{"formula": "Y-211 (BaY2CuO5)", "xc": "r²SCAN", "mean electron effective mass [m_e]": 19.00}
{"formula": "monoclinic GaAlS3", "sg": "P21/m", "xc": "r²SCAN+rVV10", "formation energy [eV/atom]": -0.93}
{"formula": "triclinic Na3H5Se4O16", "sg": "P-1", "xc": "r²SCAN", "electron density of states mass [m_e]": 0.64, "effective density of conduction states at 300 K [per cm³]": 1.3e+19, "distance to the next conduction band [eV]": 1.14, "hole mass [m_e]": 26, "hole density of states mass [m_e]": 21, "effective density of valence states at 300 K [per cm³]": 2.4e+21}
{"formula": "triclinic CdAl2Te2Se2", "sg": "P1", "xc": "r²SCAN+rVV10", "mean Bader charge (Cd) [e]": 0.70, "mean Bader charge (Al) [e]": 2.11, "mean Bader charge (Te) [e]": -1.14, "mean Bader charge (Se) [e]": -1.32}
{"formula": "monoclinic C4H6O4", "sg": "P21/c", "xc": "r²SCAN+rVV10", "volume [Å³/atom]": 8.1, "experiment": "volume 8.92 Å³/atom (298 K, diffraction)"}
{"formula": "tetragonal LaYO2Te", "sg": "I4mm", "xc": "HSE", "computed least direct gap [eV]": 3.04, "computed band gap with spin-orbit coupling [eV]": 2.20, "computed least direct gap with spin-orbit coupling [eV]": 2.76}
{"formula": "orthorhombic Hf2In3", "sg": "Fdd2", "xc": "r²SCAN", "computed band gap [eV]": 0.00}
{"formula": "monoclinic Na2ZrSeS2", "sg": "C2/m", "xc": "r²SCAN", "electron density of states mass [m_e]": 3.5, "effective density of conduction states at 300 K [per cm³]": 1.6e+20, "distance to the next conduction band [eV]": 0.04, "hole mass [m_e]": 0.88, "hole density of states mass [m_e]": 0.93, "effective density of valence states at 300 K [per cm³]": 2.3e+19}
{"formula": "orthorhombic CuGeIrS4", "sg": "Imma", "xc": "r²SCAN", "mean electron effective mass [m_e]": 0.52}
{"formula": "triclinic C8H9FN6O", "sg": "P-1", "xc": "r²SCAN+rVV10", "hole mass (at 11° from [101]) [m_e]": 1.8, "hole mass (at 22° from [1−1−1]) [m_e]": 2.8, "hole mass (at 14° from the normal to the ac plane) [m_e]": 4.4}
{"formula": "orthorhombic Ti3Ag2In3", "sg": "Immm", "xc": "r²SCAN", "electrons per atom (filled shells, In 5p)": 2.6, "band centre from the Fermi level (filled shells, In 5p) [eV]": -3.15}
{"formula": "monoclinic SbO(AsO4)", "sg": "C2/c", "xc": "HSE", "computed least direct gap [eV]": 4.00, "computed band gap with spin-orbit coupling [eV]": 4.00, "computed least direct gap with spin-orbit coupling [eV]": 4.00}
{"formula": "rhombohedral Ni2PdCu3", "sg": "R-3m", "xc": "r²SCAN", "quadrupole coupling size (Cu) [MHz]": 9.13, "highest NQR line (Cu) [MHz]": 4.86}
{"formula": "orthorhombic HfCu5Au6", "sg": "Immm", "xc": "r²SCAN", "permittivity at 633 nm (ε1)": -8.0, "permittivity at 633 nm (ε2)": 20}
{"formula": "monoclinic Ag4SCl2", "sg": "P21/m", "xc": "r²SCAN+rVV10 shifted to the HSE06 gap", "refractive index at long wavelengths": 2.40, "electronic permittivity": 5.75, "refractive index at 589 nm": 2.69, "birefringence at long wavelengths": 0.227, "birefringence at 589 nm": 0.385, "onset of direct absorption at 1 per μm [eV]": 2.08}
{"formula": "BaCaAu3", "sg": "Cmcm", "xc": "r²SCAN", "reflectance (450 nm) [%]": 41, "reflectance (550 nm) [%]": 46, "reflectance (633 nm) [%]": 49, "reflectance (650 nm) [%]": 50}
{"formula": "monoclinic NbMnNi4", "sg": "C2/m", "xc": "r²SCAN", "bulk modulus [GPa]": 192}
{"formula": "tetragonal Ca2ScPt3Si4", "sg": "P-4m2", "xc": "r²SCAN", "electrons per atom (filled shells, Sc 3d)": 1.9, "band centre from the Fermi level (filled shells, Sc 3d) [eV]": -1.97, "electrons per atom (filled shells, Pt 5d)": 9.0, "band centre from the Fermi level (filled shells, Pt 5d) [eV]": -4.17, "electrons per atom (filled shells, Si 3p)": 3.2, "band centre from the Fermi level (filled shells, Si 3p) [eV]": -3.23}
{"formula": "orthorhombic Sr(ClO4)2·9H2O", "sg": "Cmcm", "xc": "r²SCAN+rVV10", "distance to the next valence band [eV]": 0.00}
{"formula": "orthorhombic InWO4", "sg": "Cmmm", "xc": "r²SCAN+U", "effective density of valence states at 300 K [per cm³]": 5.6e+19, "distance to the next valence band of its spin [eV]": 1.77, "distance to the valence top of the other spin [eV]": 1.45}
{"formula": "hexagonal PF5", "sg": "P63/mmc", "xc": "HSE", "computed least direct gap [eV]": 10.11, "computed band gap with spin-orbit coupling [eV]": 10.09}
{"formula": "Fr2RbFeF6", "sg": "Fm-3m", "xc": "r²SCAN+U", "mean spins with what they induce (Fe) [μB]": 5}
{"formula": "trigonal Mg7In4Sn", "sg": "P-3m1", "xc": "r²SCAN", "volume [Å³/atom]": 23.4}
{"formula": "tetragonal Ni15Zn4Sn", "sg": "P4/mmm", "xc": "r²SCAN", "net spin moment (with spin-orbit coupling) [μB per formula unit]": 6.38}